DFT results

Calculations on Ti4AlC3 (P63/mmc) with PBEsol yield a V/N of 11.8 Å³/atom.

With r2SCAN, we obtain for HfOS (P213) a V/N of 15.2 Å³/atom.

With r²SCAN+rVV10, we obtain for smithite (AgAsS$_2$) (C2/c) a V/N of 20.7 Å³/atom. Experiment gives it a volume of 20.81 Å³/atom (diffraction).

With HSE06, we obtain for In$_3$AsP$_2$ (Cc) a V/N of 26.6 Å³/atom.

With r²SCANh, we obtain for BiSc7Al24N32 (Cmm2) a V/N of 11.5 Å³/atom.

With r2SCAN, we obtain for ZrGa26As27 (F-43m) a V/N of 23.0 Å³/atom.

With PBE0, we obtain for Al$_8$CoBe$_8$Si$_7$N$_{24}$ (P1) a V/N of 9.1 Å³/atom.

With r2SCAN, we obtain for InRh$_3$Sc$_2$ (P$\bar{3}$m1) a V/N of 16.4 Å³/atom.

With r²SCAN+rVV10, we obtain for Nb$_3$MnSe$_6$ (P6$_3$22) a V/N of 20.6 Å³/atom.

Calculations on PdTh (Pnma) with r2SCAN yield a V/N of 24.4 Å³/atom. As measured, it has a volume of 24.25 Å³/atom (diffraction).

Calculations on Zn$_{24}$Mg$_{11}$PbO$_{36}$ (Fmm2) with r²SCANh yield a V/N of 11.9 Å³/atom.

Calculations on RuCo$_3$Sc$_4$ (P4/mmm) with r2SCAN yield a V/N of 15.8 Å³/atom.